According to r²SCAN, HgMg3S2Se2 in Pmm2 has a volume of 25.2 A^3/atom.
According to r2SCAN+rVV10, vanadium monoboride (VB) in Cmcm (on the lattice of MoB) has a density of states N(E) averaged over approximately EF ± 0.2 eV of 0.350 states/eV per atom and an average vF of 3.538 10⁵ m/s.
According to DFT-LDA, Sn2GeSiO8 in C2/m has a formation energy of -2.25 eV per atom.
According to HSE06@PBE, Ga3Al3AsP5 in P1 (at 1 GPa) has a calculated bandgap of 2.21 eV.
At the DFT-LDA level, Mo4S6SeTe in Pm (+2.25% shear strain between [010] and [001]) shows a calculated minimum direct band gap of 1.127 eV.
At the PET-OMat-S (machine-learned potential) level, La2ScInO6 in P4/mmm shows a lowest zone-center optical phonon frequency (negative if imaginary) of -169.7 cm^-1.
According to DFT-LDA, tetragonal potassium hexachlorostannate (remark: doubtful) has a harmonic average of the effective mass of holes over crystal directions of 1.498 m_0.
At the optB88-vdW level, zirconium ditelluride (ZrTe2) in P-3m1 (+0.75% biaxial strain in the (0001) plane) shows a density of states N(E) averaged over approximately EF ± 0.2 eV of 0.279 states/eV per atom, an average vF of 3.952 10⁵ m/s, an energy relative to the unstrained structure of 0.998 meV/atom and an average in-plane normal stress (+ tensile, − compressive) of 0.691 GPa.
According to GGA-PBEsol, SrCa in Pm-3m has a bulk modulus of 14 GPa.
According to r²SCAN, Sn4S5Se3 in Cm (Cm order with 50% unlike pairs) (remark: doubtful: it includes the strain energy of another functional's geometry) has a configurational energy relative to the ordered Cm structure containing 33% unlike pairs of -4.062 meV/atom.
At the GGA-PBEsol level, a sheet of NbOTe (on the lattice of NbOSe) shows an average nearest-neighbor distance of 2.307 Å, a distance between the outermost atomic planes of 3.041 Å and an average of the 4 shortest interatomic distances from the Te site of 2.848 Å.
At the GGA-PBE level, ZnSiPAs in R3m shows a mass density of 3.939 g/cm3, an average nearest-neighbor distance of 2.353 Å, a length of lattice vector a of 3.902 Å, a c lattice constant of 19.12 Å and an average of the 4 shortest interatomic distances from the As site of 2.360 Å.
At the GGA-PBEsol level, Pd2CuSn in P-6m2 shows a length of lattice vector a of 3.844 Å, a c lattice constant of 5.509 Å, a mass density of 9.308 g/cm3 and an average nearest-neighbor distance of 2.599 Å. Measurements on Pd2CuSn (cabriite, Pmmm) find a density of 10.7 g/cm³ (calculated from measured cell, X-ray).
According to GGA-PBE, beta-tin Si in I41/amd has a mass density of 3.030 g/cm3, an average nearest-neighbor distance of 2.507 Å, a length of lattice vector a of 4.838 Å, a c lattice constant of 2.630 Å and a shortest distance between silicon and a neighbouring atom of 2.507 Å. When Si (diamond, Fd-3m) is measured, the density is 2.32 g/cm³ (293 K).
At the vdW-DF2 level, HZO (HfZrO4) in P-4m2 shows a volume of 12.2 A^3/atom.
According to GGA-PBE, ZrTiSi2 in P-6m2 has a density of states N(E) averaged over approximately EF ± 0.2 eV of 0.227 states/eV per atom.
At the SevenNet-l3i5+D3(BJ) (machine-learned potential) level, NaVO2 in R-3m (remark: not the ground state) shows a lowest zone-center optical phonon frequency (negative if imaginary) of 155.2 cm^-1.
According to SevenNet-0 (machine-learned potential), HfVTi2O8 in Cmmm (+0.8% uniaxial strain along [100]) has a volume of 11.2 A^3/atom.
At the CHGNet 0.3.0 (machine-learned potential) level, Ca2AuAs in Fm-3m (remark: without LO-TO splitting) shows a top zone-centre optical mode of 141 cm^-1.
According to GGA-PBE, rubidium hexafluoroplatinate(IV) (Rb2PtF6) in P-3m1 has a volume of 17.8 A^3/atom.
According to r²SCAN, ZrTiSiN in R3m has a calculated bandgap of 0.00 eV.
At the GGA-PBEsol level, PZT 50/50 (Pb2ZrTiO6) in Amm2 (+4.5% biaxial strain in the (001) plane) shows a volume of 14.3 A^3/atom.
According to GGA-PBE, copper(I) tetrafluoroborate (CuBF4) in Cmcm (remark: doubtful) has a length of lattice vector a of 7.374 Å, a unit cell dimension b of 7.586 Å and an average of the 8 shortest interatomic distances from the Cu site of 2.706 Å.
According to GGA-PBEsol, Rb2MnHgF6 in Fm-3m has a maximum atom-resolved spin moment of 4.173 μ_B.
According to WC, La3Ni2 in R-3 has a density of states N(E) averaged over approximately EF ± 0.4 eV of 1.089 states/eV per atom.
At the RPBE level, LuSbAs in C2 (-3% uniaxial strain along [010]) shows a calculated bandgap of 0.00 eV.
At the DFT-LDA level, Ni4SiGe3 in Pm (-1.6% biaxial strain in the (100) plane) shows a density of states N(E) averaged over approximately EF ± 0.2 eV of 0.280 states/eV per atom, an energy relative to the unstrained structure of 3.470 meV/atom and an average in-plane normal stress (+ tensile, − compressive) of -3.049 GPa.
At the r²SCAN level, MnAl2O4 spinel in Fd-3m (-1.6% biaxial strain in the (001) plane) shows a maximum atom-resolved spin moment of 4.433 μ_B, an energy relative to the unstrained structure of 4.291 meV/atom and an average in-plane normal stress (+ tensile, − compressive) of -4.245 GPa. In experiments on unstrained MnAl2O4 (cubic, Fd-3m), the ordered moment is 3.91 μB (for Mn, 4.2 K).
At the WC level, Cs2Sn2Br3I3 in Pmmm (+1.5% biaxial strain in the (001) plane) shows a calculated bandgap of 0.46 eV. Experimentally, unstrained Cs2Sn2Br3I3 (alloy, Pm-3m) has a band gap of 1.56 eV (diffuse reflectance).
At the GGA-PBE level, Sr2TiRuO6 in P4/mmm (at 4 GPa) (remark: doubtful) shows a net spin moment of 0.07 μB/atom.
According to MACE-MPA-0 (machine-learned potential), IrMnS4 in P2_1/c has a G_VRH of 104.0 GPa and a modulus of elasticity (Hill average) of 260.7 GPa.
According to SevenNet-0 (machine-learned potential), Pt2BeSi in Fm-3m has an elastic stiffness constant C11 of 176.4 GPa, an elastic stiffness constant C12 of 231.4 GPa and an elastic stiffness constant C44 of -7.05 GPa.